{"formula": "Ge8S3Se4Te", "sg": "Pm", "case": "neutral Se-on-S antisite (site 3 of 3), 32-atom cell", "xc": "DD-PBE0+SOC", "calculated widest band gap in the vicinity of the Fermi level [eV]": 1.101, "calculated ε(lowest unoccupied) − ε(highest occupied) [eV]": 1.101}
{"formula": "Rb₄SSe", "sg": "P4/mmm, #123", "case": "neutral S vacancy, 48-atom cell", "xc": "r2SCAN meta-GGA", "calculated widest band gap in the vicinity of the Fermi level [eV]": 1.758, "calculated ε(lowest unoccupied) − ε(highest occupied) [eV]": 0.673}
{"formula": "In₃AsS₃", "sg": "P1, #1", "xc": "RS-DDH", "calculated widest band gap in the vicinity of the Fermi level [eV]": 1.280, "calculated ε(lowest unoccupied) − ε(highest occupied) [eV]": 1.280}
{"formula": "SnSi₁₅", "sg": "Cm, #8", "case": "neutral Sn-on-Si antisite defect (site 4 of 15), 48-atom cell", "xc": "HSE06 hybrid DFT", "calculated widest band gap in the vicinity of the Fermi level [eV]": 0.327, "calculated ε(lowest unoccupied) − ε(highest occupied) [eV]": 0.327}
{"formula": "HfZr₂TiS₈", "sg": "P1, #1", "xc": "r2SCAN+D3(BJ)", "calculated widest band gap in the vicinity of the Fermi level [eV]": 0.730, "calculated ε(lowest unoccupied) − ε(highest occupied) [eV]": 0.730}
{"formula": "Ga₂Se₂Te", "sg": "I4₁md, #109", "xc": "GGA-PBEsol", "calculated widest band gap in the vicinity of the Fermi level [eV]": 1.571, "calculated ε(lowest unoccupied) − ε(highest occupied) [eV]": 1.571}
{"formula": "BeZnTe₂", "sg": "Pmn2₁, #31", "case": "As on the Te site (next to 1 Be and 3 Zn), 1 in 16", "xc": "HSE06 hybrid DFT", "calculated widest band gap in the vicinity of the Fermi level [eV]": 2.334, "calculated ε(lowest unoccupied) − ε(highest occupied) [eV]": 0.000}
{"formula": "Cd₂Zn₂S₃Te", "sg": "Pm, #6", "case": "Cu on the Zn site (next to 3 S and 1 Te), 1 in 8", "xc": "HSE06 hybrid DFT", "calculated widest band gap in the vicinity of the Fermi level [eV]": 1.571, "calculated ε(lowest unoccupied) − ε(highest occupied) [eV]": 0.000}
{"formula": "NaH3N2C2O3", "sg": "P21/m", "case": "F substituting for O (site 1 of 3), 1 in 12", "xc": "GGA-PBEsol", "remark": "doubtful", "calculated widest band gap in the vicinity of the Fermi level [eV]": 1.204}
{"formula": "ZrSiO4", "sg": "I41/amd", "case": "Mg substituting for Si, 1 in 6", "observed": "undoped ZrSiO4 (body-centred tetragonal, I41/amd): band gap 6.5 eV (approximate experimental value)", "xc": "DFT-LDA", "calculated widest band gap in the vicinity of the Fermi level [eV]": 4.185, "calculated ε(lowest unoccupied) − ε(highest occupied) [eV]": 0.000}
{"formula": "orthorhombic SrHfO₃", "sg": "Pnma, #62", "case": "In on the Hf site, 1 in 8", "observed": "SrHfO3 (Pnma): band gap 6.1 eV (film, spectroscopic ellipsometry)", "xc": "HSE12", "calculated widest band gap in the vicinity of the Fermi level [eV]": 5.672, "calculated ε(lowest unoccupied) − ε(highest occupied) [eV]": 0.000, "net spin magnetisation per cell [μB]": 1, "largest on-site spin moment [μB]": 0.157}
{"formula": "Na₃Ba₃SbBi₂", "sg": "P31m, #157", "case": "neutral O at an interstitial site, 27-atom cell", "xc": "r2SCAN meta-GGA", "calculated widest band gap in the vicinity of the Fermi level [eV]": 0.812, "calculated ε(lowest unoccupied) − ε(highest occupied) [eV]": 0.812}